DFT results

Formula & Space group & System & Theory & Result & measured \\
\hline
Y₅Ni₂Bi & I4/mcm & - & PBE & net magnetic moment 0.00 μB/atom & - \\
Fe3P & I-4 & +0.5% uniaxial strain along [001] & PBEsol & net magnetic moment 1.30 μB/atom & unstrained Fe3P (I-4): saturation moment per atom 1.35 μB \\
simple cubic Ge & Pm-3m & - & SCAN & density of states within about 0.2 eV of the Fermi level 0.447 states/eV per atom; mean Fermi velocity 14.98 10⁵ m/s; shear modulus (Hill average) 28.98 GPa; Young's modulus (Hill average) 77.49 GPa; elastic constant C11 169.4 GPa; elastic constant C12 34.07 GPa & Ge (Fd-3m): shear modulus 55.3 GPa, Young's modulus 133 GPa (polycrystal, 298 K) \\
beta-gallium oxide & C2/m & +1.5% [100] uniaxial strain & PBE & calculated smallest direct gap 2.273 eV & unstrained Ga2O3 (β, C2/m): smallest direct gap 4.9 eV (ARPES) \\
Li₈VO₆ & R3̄ & pressure: 2.5 GPa & PBEsol & net magnetic moment 0.07 μB/atom & - \\
indium(III) telluride & - & isolated sheet & PBE+D4 & density of states within about 0.2 eV of the Fermi level 0.401 states/eV per atom & - \\
Mg4SSeTe2 & Aem2 & - & PBE0@PBE & calculated band gap 3.69 eV & - \\
Fe₃Ag & Pm3̄m & - & r2SCAN & volume 13.5 Å³/atom & - \\